DFT results

In experiments on BeO (P63mc), the thermal conductivity is 370 W/(m K) (300 K), the thermal conductivity is 370 W/(m K) (bromellite, in the basal plane) and the thermal conductivity is 210 W/(m K) (300 K). Within DFT (PBEsol), wurtzite beryllia (P6_3mc, No. 186) is found to have a lattice thermal conductivity (κxx + κyy + κzz)/3 at 300 K of 366.0 W/(m K), a lattice thermal conductivity κ⊥ (normal to c) at 300 K of 366.8 W/(m K), a c-axis lattice thermal conductivity at 300 K of 364.4 W/(m K) and a mean κ_lat of the monoisotopic crystal at T = 300 K of 373.8 W/(m K).

Within PET-OMAD-S (machine-learned potential), rhombohedral HgZnS2 (R3m, No. 160) is found to have a lattice thermal conductivity (κxx + κyy + κzz)/3 at 300 K of 2.235 W/(m K), a lattice thermal conductivity κ⊥ (normal to c) at 300 K of 2.476 W/(m K), a c-axis lattice thermal conductivity at 300 K of 1.754 W/(m K) and a mean κ_lat of the monoisotopic crystal at T = 300 K of 2.273 W/(m K).

Within DFT (PBEsol), rock-salt BaS (Fm-3m) is found to have a lattice thermal conductivity (κxx + κyy + κzz)/3 at 300 K of 7.420 W/(m K) and a mean κ_lat of the monoisotopic crystal at T = 300 K of 7.459 W/(m K).

orthorhombic GaAl7N8 (Cmmm, No. 65) (-1% biaxial strain in the (001) plane) was studied in PET-OMat-S (machine-learned potential), where its lattice thermal conductivity (κxx + κyy + κzz)/3 at 300 K equals 29.37 W/(m K) and its mean κ_lat of the monoisotopic crystal at T = 300 K equals 29.50 W/(m K).

Within DFT (PBEsol), orthorhombic AgTlSSe (I2_12_12_1, No. 24) (remark: doubtful) is found to have a lattice thermal conductivity (κxx + κyy + κzz)/3 at 300 K of 1.497 W/(m K) and a mean κ_lat of the monoisotopic crystal at T = 300 K of 1.501 W/(m K).

In experiments on YVO4 (I41/amd), the thermal conductivity is 9.5 W/(m K) (single crystal, along c, undoped, approximate literature average) and the thermal conductivity is 8.9 W/(m K) (in the basal plane, 295 K, quasi-one-dimensional flash method). zircon-type yttrium vanadate was studied in PET-OMAD-S (machine-learned potential), where its lattice thermal conductivity (κxx + κyy + κzz)/3 at 300 K equals 8.163 W/(m K), its lattice thermal conductivity κ⊥ (normal to c) at 300 K equals 6.634 W/(m K), its c-axis lattice thermal conductivity at 300 K equals 11.22 W/(m K) and its mean κ_lat of the monoisotopic crystal at T = 300 K equals 8.174 W/(m K).

In experiments on WSe2 (P63/mmc), the thermal conductivity is 40 W/(m K) (in the basal plane, 295 K, time-domain thermoreflectance). Within rVV10, 2H-WSe2 (P63/mmc) is found to have a lattice thermal conductivity (κxx + κyy + κzz)/3 at 300 K of 30.92 W/(m K), a lattice thermal conductivity κ⊥ (normal to c) at 300 K of 44.99 W/(m K) and a mean κ_lat of the monoisotopic crystal at T = 300 K of 33.05 W/(m K).

Al4PAs3 (Amm2) (at 6 GPa) was studied in PET-OMAD-S (machine-learned potential), where its lattice thermal conductivity (κxx + κyy + κzz)/3 at 300 K equals 32.52 W/(m K) and its mean κ_lat of the monoisotopic crystal at T = 300 K equals 32.52 W/(m K).